Compound	Symmetry	Theory	Result	observed
TiIn2Sn	P2/m	r²SCAN	ΔE_f -0.2 eV per atom	-
Mo2N (dimolybdenum nitride)	P6_3/mmc	r²SCAN+rVV10	cell volume per atom 12 Å^3/atom	Mo2N (I41/amd): volume 11.76 Å³/atom (diffraction)
MnAl2(0 1 0) slab	Immm	r²SCAN	specific surface energy 1.4 J/m²	-
NbRuS4	C2/c	r²SCAN+rVV10	calculated direct band gap 0.52 eV	-
Mn2WO7	Immm	r²SCAN+U+rVV10	calculated direct band gap 1.36 eV	-
Rb7TlGe7SiTe12	R3	HSE	calculated direct band gap 1.86 eV; calculated band gap in the presence of spin-orbit coupling 1.61 eV	-
Ba2Sr2BeO5	C2/m	r²SCAN	calculated energy band gap 3.1 eV	-
BaOs2O6	P4/m	r²SCAN	cell volume per atom 13 Å^3/atom	-
Mo3TcO12	P1	r²SCAN+U	magnetic moment 0.0 μB/atom	-
Ba4CoFeN4	P6_3/m	r²SCAN	magnetic moment 0.0 μB/atom	-
SrTcO3	Pm-3m	PBEsol+DMFT at 600 K, paramagnetic	equal-time local moment from DMFT 2.73 μ_B; long-lived local magnetic moment (DMFT) 2.46 μ_B; DMFT gap in the paramagnetic phase 0.8 eV	-
Cs8TeSe3	Pm-3m	diffusion Monte Carlo on cohesion (with LDA's fixed nodes)	DMC cohesive energy 2.71 eV per atom	-